Calculated properties

| crystal | space group | system | functional | remark | result | experiment |
|---|---|---|---|---|---|---|
| ordered Ga₀.₂₅Al₀.₇₅N | P4̄3m, no. 215 | 8 GPa | DFT-PBEsol | - | lowest zone-center optical phonon frequency (negative if imaginary) 243.3 cm⁻¹; average ε∞ 4.834; directionally averaged long-wavelength refractive index 2.199; extraordinary minus ordinary refractive index 0.000 | - |
| GaSe | - | free-standing 2D crystal, biaxially strained in plane by -0.8% | DFT-PBEsol | - | elastic strain energy 1.395 meV/atom; average in-plane stress σ2D (+ tensile, − compressive) -0.785 N/m | - |
| MgSiO₃ | Pmn2₁, no. 31 | 2 GPa | DFT-r2SCAN | - | calculated electronic band gap 4.19 eV | MgSiO3 (enstatite, Pbca) at ambient pressure: band gap = 8.8 eV (300 K, normal-incidence specular reflectance) |
| TiWV₂O₈ | Pm, no. 6 | - | LDA+U | - | near-Fermi-level density of states (DOS, window half-width ≈ 0.4 eV) 0.173 states/eV per atom; spin polarization ratio near the Fermi energy 53.76 %; largest single-site spin moment (m_max) 1.713 Bohr magnetons | - |
| 24R-SiC | - | -1.5% equibiaxial strain in (0001) | MACE-MPA-0 (machine-learned potential) | - | elastic strain energy 8.625 meV/atom; ⟨σ∥⟩ (tension positive) -8.917 GPa | - |
| Ti8CN3 | C222 | +3.6% biaxial strain in the (001) plane, other dimensions held | GFN1-xTB (tight binding) | - | elastic strain energy 41.31 meV/atom; ⟨σ∥⟩ (tension positive) 13.29 GPa | - |
| GaAlNP | Pmc21 | +1.5% biaxial strain in the (001) plane | DFT-PBEsol | doubtful: the gap is so narrow that the bands may be crossed or inverted | calculated electronic band gap 0.11 eV | - |
| cristobalite-type BPO4 | I-4 | +2.25% biaxial strain in the (001) plane | DFT-PBEsol | - | elastic strain energy 2.534 meV/atom; ⟨σ∥⟩ (tension positive) 1.840 GPa | - |
| MoW₂O₉ | Cmmm, no. 65 | - | PET-MAD-S 1.6 (machine-learned potential) | - | VRH shear modulus G 111.0 GPa; VRH Young's modulus 272.6 GPa; polycrystalline Poisson's ratio ν (Hill average) 0.229; isotropic aggregate VP 7.474 km/s; transverse wave speed cT in a polycrystalline solid 4.434 km/s; Debye temperature from elastic wave velocities 594.1 K | - |
| Sr5Sb3O12 | P-1 | +1.6% uniaxial strain along [010] | DFT-PBE | - | volume 14.9 A^3/atom | - |
| rock-salt AgCl | Fm3̄m, no. 225 | - | PBEsol+D3 | - | calculated minimum direct energy gap 3.165 eV | smallest direct gap = 5.1 eV (roughly, at an unstated temperature, from the absorption edge) |
| BeGeAs2 | P3m1 | - | DFT-PBE | - | calculated electronic band gap 0.00 eV | - |
| WC-type NbN | P6̄m2, no. 187 | +2.25% equibiaxial strain in (0001) | DFT (LDA) | - | volume 10.9 A^3/atom | unstrained NbN (P-6m2): volume = 10.44 Å³/atom (diffraction) |
| Al₈Cr₄Sm | I4/mmm, no. 139 | - | DFT-PBE | - | enthalpy of formation -0.20 eV/atom | - |
| Ga₃AlIn₄P₆As₂ | Pm, no. 6 | -2.4% biaxial strain parallel to (001), zero out-of-plane strain | GFN1-xTB (tight binding) | - | elastic strain energy 13.81 meV/atom; ⟨σ∥⟩ (tension positive) -4.011 GPa | - |
| SnZrTe | P4/nmm, no. 129 | - | DFT-r2SCAN | - | bulk modulus B 88 GPa | - |